{"formula": "zirconium tungsten nitride (ZrWN2)", "sg": "No. 174", "case": "-3% biaxial strain in the (0001) plane", "xc": "PBE", "V/N [A^3/atom]": 11.4}
{"formula": "2H-CuInO2", "xc": "AM05", "V/N [A^3/atom]": 13.6, "experiment": "CuInO2 (R-3m): volume 13.60 Å³/atom (diffraction)"}
{"formula": "platinum nickel germanide (PtNiGe)", "sg": "No. 119", "xc": "PBE", "V/N [A^3/atom]": 15.5}
{"formula": "cubic GaAs", "case": "-0.75% biaxial strain in the (001) plane", "xc": "RPBE", "V/N [A^3/atom]": 24.5, "experiment": "unstrained GaAs (F-43m): volume 22.59 Å³/atom (diffraction)"}
{"formula": "cubic perovskite KMgF3", "sg": "No. 221", "case": "+3.6% biaxial strain in the (001) plane", "xc": "PBEsol+D3(BJ)", "V/N [A^3/atom]": 13.0, "experiment": "unstrained KMgF3 (Pm-3m): volume 12.70 Å³/atom (diffraction)"}
{"formula": "GeTiO4", "sg": "No. 113", "case": "+1.6% biaxial strain in the (001) plane", "xc": "PET-OMAD-S (machine-learned potential)", "V/N [A^3/atom]": 10.1}
{"formula": "Ni2GeSi", "sg": "No. 31", "xc": "PBE", "V/N [A^3/atom]": 13.0}
{"formula": "Sn3Ge3N8", "sg": "P-6", "xc": "PBEsol", "V/N [A^3/atom]": 14.2}